First-principles data

SnO, sheet, +4% uniaxial strain in its plane, at right angles to a shortest lattice vector; GGA-PBEsol; a-axis length: 3.329 Å; average distance from each atom to its closest neighbor: 2.127 Å; distance between the outermost atomic planes: 2.650 Å; minimum first-shell distance around Sn: 2.127 Å; maximum first-shell bond length around tin: 2.154 Å; resulting in-plane strain in the transverse direction: -0.569 %
PtNiGe2 in Pmn21; GGA-PBE; a-axis length: 3.650 Å; b: 5.578 Å; length of lattice vector c: 6.064 Å; D_calc: 10.73 g/cc; average distance from each atom to its closest neighbor: 2.450 Å; minimum first-shell distance around Ge: 2.438 Å
SrSnHfTiO6 in F-43m; GGA-PBE; a-axis length: 8.081 Å; D_calc: 6.653 g/cc; average distance from each atom to its closest neighbor: 2.156 Å
NaLiBa2Bi2 in P-62m; GGA-PBE; a-axis length: 8.552 Å; length of lattice vector c: 10.25 Å; D_calc: 5.543 g/cc; average distance from each atom to its closest neighbor: 3.354 Å
Rb2WCl6 in Fm-3m; GGA-PBE; a-axis length: 10.17 Å; D_calc: 3.586 g/cc; average distance from each atom to its closest neighbor: 2.655 Å [observed: a = 9.957 Å (293 K, diffraction)]
MnFePtNi9 in P4mm; GGA-PBEsol; a-axis length: 3.535 Å; length of lattice vector c: 10.61 Å; D_calc: 10.45 g/cc; average distance from each atom to its closest neighbor: 2.471 Å
rutile ZnF2 in P42/mnm, at 2.5 GPa; GGA-PBEsol; a-axis length: 4.669 Å; length of lattice vector c: 3.122 Å; D_calc: 5.045 g/cc; average distance from each atom to its closest neighbor: 2.002 Å; avg. NN distance at the Zn site (6 neighbors): 2.021 Å [observed: ZnF2 (P42/mnm) at ambient pressure: a = 4.715, c = 3.131 Å; ZnF2 (rutile, P42/mnm) at ambient pressure: density 4.96 g/cm³ (X-ray)]
HfSnSi2O8 in Immm; r²SCAN; a-axis length: 5.881 Å; b: 6.307 Å; length of lattice vector c: 6.461 Å; D_calc: 6.671 g/cc; average distance from each atom to its closest neighbor: 1.838 Å
HfZr2TiO8 in Pm, -1.5% biaxial strain in the (010) plane; GGA-PBE; a-axis length: 5.326 Å; b: 3.492 Å; length of lattice vector c: 7.517 Å; D_calc: 6.575 g/cc; average distance from each atom to its closest neighbor: 2.024 Å; minimum first-shell distance around Zr: 2.057 Å
WMoS2Se2 in P3m1, -0.5% biaxial strain in the (0001) plane; PBE+D3(BJ); a-axis length: 3.195 Å; length of lattice vector c: 12.41 Å; D_calc: 7.594 g/cc; average distance from each atom to its closest neighbor: 2.444 Å; minimum first-shell distance around S: 2.400 Å; maximum first-shell bond length around sulfur: 2.408 Å
BaPbZr2O6 in Pmm2, -0.5% uniaxial strain along [010]; GGA-PBEsol; a-axis length: 4.170 Å; b: 8.284 Å; length of lattice vector c: 4.209 Å; D_calc: 7.115 g/cc; average distance from each atom to its closest neighbor: 2.177 Å; minimum first-shell distance around Ba: 2.857 Å
MgCdSn2O4 in Pm, at 8 GPa; PBE+D3(BJ); a-axis length: 4.913 Å; b: 3.334 Å; length of lattice vector c: 7.197 Å; D_calc: 6.229 g/cc; average distance from each atom to its closest neighbor: 2.053 Å; minimum first-shell distance around Cd: 2.170 Å
ordered In0.5Al0.5Sb in Pmn21; GGA-PBEsol; a-axis length: 4.473 Å; b: 7.733 Å; length of lattice vector c: 7.351 Å; D_calc: 5.033 g/cc; average distance from each atom to its closest neighbor: 2.701 Å; minimum first-shell distance around In: 2.793 Å
Ag3Ga3Sn2 in Pmm2, at 1 GPa; GGA-PBE; a-axis length: 4.627 Å; b: 5.830 Å; length of lattice vector c: 6.096 Å; D_calc: 7.777 g/cc; average distance from each atom to its closest neighbor: 2.884 Å; minimum first-shell distance around Sn: 2.978 Å
RuCoIrPtSi8 in Pmm2, -2.4% biaxial strain in the (001) plane; GGA-PBEsol; a-axis length: 3.762 Å; b: 5.789 Å; length of lattice vector c: 7.943 Å; D_calc: 7.410 g/cc; average distance from each atom to its closest neighbor: 2.353 Å; minimum first-shell distance around Pt: 2.462 Å
ScVCl6 in P-31m; PBE+D3(BJ); a-axis length: 6.182 Å; length of lattice vector c: 6.072 Å; D_calc: 2.549 g/cc; average distance from each atom to its closest neighbor: 2.393 Å
lithium niobate-type ZnGeO3, +1% biaxial strain in the (0001) plane; GGA-PBEsol; a-axis length: 5.085 Å; length of lattice vector c: 12.99 Å; D_calc: 6.369 g/cc; average distance from each atom to its closest neighbor: 1.910 Å; minimum first-shell distance around O: 1.889 Å; maximum first-shell bond length around oxygen: 1.991 Å
SnSi2Ge3 in I-4m2, +3% biaxial strain in the (001) plane; GGA-PBEsol; a-axis length: 4.166 Å; length of lattice vector c: 16.75 Å; D_calc: 4.487 g/cc; average distance from each atom to its closest neighbor: 2.482 Å; minimum first-shell distance around Ge: 2.454 Å; maximum first-shell bond length around germanium: 2.614 Å
PtPdNi2Ge4 in Pm, +2% biaxial strain in the (001) plane; GGA-PBEsol; a-axis length: 5.627 Å; b: 3.603 Å; length of lattice vector c: 5.847 Å; D_calc: 9.938 g/cc; average distance from each atom to its closest neighbor: 2.406 Å; minimum first-shell distance around Ni: 2.381 Å
Ta3V in P2/m; GGA-PBEsol; a-axis length: 2.803 Å; b: 4.520 Å; length of lattice vector c: 5.329 Å; D_calc: 14.84 g/cc; average distance from each atom to its closest neighbor: 2.755 Å; β (conventional cell): 100.1 deg
SnGeSi2O8 in Immm, -1% uniaxial strain along [100]; r²SCAN; a-axis length: 5.679 Å; b: 6.160 Å; length of lattice vector c: 6.312 Å; D_calc: 5.648 g/cc; average distance from each atom to its closest neighbor: 1.820 Å; minimum first-shell distance around Ge: 1.857 Å
In3GaSe3S in P3m1, +1.2% biaxial strain in the (0001) plane; PBE+D3(BJ); a-axis length: 3.966 Å; length of lattice vector c: 16.28 Å; D_calc: 5.115 g/cc; average distance from each atom to its closest neighbor: 2.592 Å; minimum first-shell distance around In: 2.555 Å; maximum first-shell bond length around indium: 2.793 Å
Ge8Si7C in Cm; LDA; a-axis length: 12.58 Å; b: 3.804 Å; length of lattice vector c: 13.20 Å; D_calc: 4.217 g/cc; average distance from each atom to its closest neighbor: 2.264 Å; β (conventional cell): 100.2 deg
β-Nb3Br8, +1% biaxial strain in the (0001) plane; PBE+D3(BJ); a-axis length: 7.125 Å; length of lattice vector c: 38.37 Å; D_calc: 5.422 g/cc; average distance from each atom to its closest neighbor: 2.625 Å; minimum first-shell distance around Nb: 2.565 Å; maximum first-shell bond length around niobium: 2.880 Å [observed: unstrained Nb3Br8 (β, R-3m): a = 7.08, c = 38.975 Å, density 5.404 g/cm³ (X-ray density)]
TaWS4 in P-6m2, +0.5% biaxial strain in the (0001) plane; PBE+D3(BJ); a-axis length: 3.242 Å; length of lattice vector c: 12.02 Å; D_calc: 7.482 g/cc; average distance from each atom to its closest neighbor: 2.439 Å; minimum first-shell distance around S: 2.425 Å; maximum first-shell bond length around sulfur: 2.453 Å
W3Mo4 in R3m, +0.75% uniaxial strain along [0001]; GGA-PBEsol; a-axis length: 4.430 Å; length of lattice vector c: 19.21 Å; D_calc: 14.27 g/cc; average distance from each atom to its closest neighbor: 2.716 Å; minimum first-shell distance around W: 2.716 Å; maximum first-shell bond length around tungsten: 2.745 Å
C14 Laves phase NbFe2 in P63/mmc; GGA-PBEsol (remark: doubtful); a-axis length: 4.716 Å; length of lattice vector c: 7.755 Å; D_calc: 9.098 g/cc; average distance from each atom to its closest neighbor: 2.466 Å; minimum first-shell distance around Fe: 2.299 Å; maximum first-shell bond length around iron: 2.417 Å [observed: a = 4.82, c = 7.87 Å (MgZn2 type (C14))]
MoGeSi in I4mm; GGA-PBE; a-axis length: 3.277 Å; length of lattice vector c: 8.083 Å; D_calc: 7.522 g/cc; average distance from each atom to its closest neighbor: 2.638 Å; minimum first-shell distance around Mo: 2.644 Å; maximum first-shell bond length around molybdenum: 2.769 Å
InGaSeTe in Fmmm, -0.75% uniaxial strain along [010]; GGA-PBEsol; a-axis length: 6.521 Å; b: 11.25 Å; length of lattice vector c: 11.62 Å; D_calc: 6.090 g/cc; average distance from each atom to its closest neighbor: 2.701 Å; minimum first-shell distance around Ga: 2.450 Å
defect chalcopyrite CdGa2Te4, +1.2% biaxial strain in the (001) plane; GGA-PBEsol; a-axis length: 6.165 Å; length of lattice vector c: 11.65 Å; D_calc: 5.718 g/cc; average distance from each atom to its closest neighbor: 2.663 Å; minimum first-shell distance around Ga: 2.637 Å; maximum first-shell bond length around gallium: 2.645 Å [observed: unstrained CdGa2Te4 (I-4): a = 6.081, c = 11.79 Å; unstrained CdGa2Te4 (defect chalcopyrite, I-4): density 5.77 g/cm³]
ZrSn3S8 in R-3m; GGA-PBEsol; a-axis length: 7.327 Å; length of lattice vector c: 17.90 Å; D_calc: 4.213 g/cc; average distance from each atom to its closest neighbor: 2.571 Å
palmierite-type Sr3V2O8, -1.2% uniaxial strain along [0001]; GGA-PBEsol; a-axis length: 5.610 Å; length of lattice vector c: 19.81 Å; D_calc: 4.547 g/cc; average distance from each atom to its closest neighbor: 1.877 Å; minimum first-shell distance around V: 1.691 Å; maximum first-shell bond length around vanadium: 1.717 Å [observed: unstrained Sr3V2O8 (R-3m): a = 5.62, c = 20.113 Å (powder, 295 K, X-ray diffraction)]